Calculated properties

According to DFT (r2SCAN), the indium gallium aluminum antimonide In<sub>2</sub>Ga<sub>3</sub>AlSb<sub>6</sub> (P3m1) has a volume per atom of 31.1 A^3/atom.
At the Stillinger-Weber (force field) level, Cd<sub>2</sub>SSe (P3m1) ((0001) in-plane biaxial strain of -3.6%) shows a volume per atom of 24.8 A^3/atom.
At the DFT (PBE) level, Ge₂HfNbO₆ (P4/mmm) shows a volume per atom of 13.3 A^3/atom.
At the DFT (PBEsol) level, TaTiO4 (Cmmm) shows a volume per atom of 11.1 A^3/atom.
According to DFT (PBEsol), intermetallic Ni<sub>3</sub>Al<sub>4</sub> (C2/m) (uniaxial strain ∥ [010]: +1%) has a volume per atom of 14.1 A^3/atom.
According to DFT (PBEsol), W<sub>2</sub>Mo<sub>2</sub>BP (P2<sub>1</sub>) (uniaxial strain ∥ [100]: +1.5%) has a volume per atom of 13.9 A^3/atom.
At the DFT-LDA level, hcp Ag (P6<sub>3</sub>/mmc) (initial structure: hcp) shows a volume per atom of 16.1 A^3/atom. As measured, it has a volume of 17.81 Å³/atom (diffraction).
At the DFT-LDA level, Ge<sub>2</sub>ZrTiO<sub>6</sub> (P4/mmm) shows a volume per atom of 12.3 A^3/atom.
At the DFT (r2SCAN) level, Ba2ZrTiO6 (Fm-3m) (+1% uniaxial strain along [110]) shows a volume per atom of 13.8 A^3/atom.
At the PET-OMat-S (machine-learned potential) level, Sn2GePb5 (P3m1) (+0.75% uniaxial strain along [0001]) shows a volume per atom of 39.4 A^3/atom.
According to DFT-LDA, 3R-MoS<sub>2</sub> (at 0.5 gigapascals) has a volume per atom of 16.7 A^3/atom. Measurements on MoS2 (R3m) at ambient pressure find a volume of 17.73 Å³/atom (diffraction).
According to DFT-LDA, SnSiGe<sub>2</sub> (P3m1) (uniaxial strain ∥ [11-20]: +1.5%) has a volume per atom of 24.5 A^3/atom.
At the DFT (PBE) level, the cerium oxide CeO (R3m) (remark: not the ground state) shows a volume per atom of 20.8 A^3/atom.
At the DFT (PBE) level, Sr<sub>2</sub>TiN<sub>2</sub>Br<sub>2</sub> (I4/mmm) (at 20 gigapascals) shows a volume per atom of 16.4 A^3/atom.
According to DFT (PBEsol), AlTaO4 (C2/m) (-0.75% uniaxial strain along [010]) has a volume per atom of 11.8 A^3/atom. In the lab, unstrained AlTaO4 (C2/m) shows a volume of 11.73 Å³/atom (diffraction).
At the PET-OMat-S (machine-learned potential) level, intermetallic MgAl<sub>4</sub> (R-3m) shows a volume per atom of 17.6 A^3/atom.